Simulation summary

SevenNet-l3i5 (machine-learned potential) run on Pb2HfZrO6 (P4/mmm) (remark: without LO-TO splitting) finished: highest optical phonon frequency at Γ = 721 cm-1
PBE run on CuAu-ordered Al0.5Ga0.5As (remark: doubtful) finished: static dielectric constant κ = 14.2
PET-OMAD-S+D3(BJ) (machine-learned potential) run on In4Ga2As3Sb3 (C2), +2.4% uniaxial strain along [001] finished: V/N = 28.4 Å³ per atom
PBEsol0 run on GeS (R3m), +2% uniaxial strain along [0001], other dimensions held finished: calculated band-gap energy = 0.96 eV; vs measured: unstrained GeS (orthorhombic, Pnma): band gap 1.8 eV
r²SCAN run on Ba2HfZrO6 (P4/mmm) finished: enthalpy of formation = -3.63 eV atom⁻¹
PET-OMat-S (machine-learned potential) run on FeTeSe (Pmn21), +1.5% uniaxial strain along [010] finished: lowest q = 0 optical phonon frequency ν_opt (minus sign if imaginary) = 112.7 cm-1
PBEsol run on cubic CdIn2S4 finished: V/N = 22.8 Å³ per atom; vs measured: volume 22.48 Å³/atom (diffraction)
r²SCAN run on Al2ScN3 (P3m1), on the lattice of Al2GaN3 finished: calculated direct gap E_g,dir = 3.248 eV
PET-MAD-S 1.6 (machine-learned potential) run on Pb5CdTe6 (C2/m) finished: bulk modulus B_0 = 39 GPa
GFN1-xTB (tight binding) run on Ga4P2AsSb (R3m) (remark: doubtful: the cell is unstable against strain in DFT) finished: elastic stiffness constant C44 = 23.91 GPa, Poisson's ratio (Hill) = 0.329, empirical Vickers hardness estimate = 3.610 GPa, longitudinal sound velocity v_l (polycrystalline) = 4.524 km/s, transverse acoustic velocity v_T in polycrystalline form = 2.285 km/s, elastic Debye temperature θ_D = 263.1 K
PET-OMat-S (machine-learned potential) run on NiAs-type MnSe, +1% biaxial strain in the (0001) plane (remark: without LO-TO splitting) finished: highest optical phonon frequency at Γ = 189 cm-1
PET-OMat-S (machine-learned potential) run on IrP3 (Im-3), on the lattice of IrAs3 finished: longitudinal sound velocity v_l (polycrystalline) = 5.354 km/s, transverse acoustic velocity v_T in polycrystalline form = 3.607 km/s, elastic Debye temperature θ_D = 432.6 K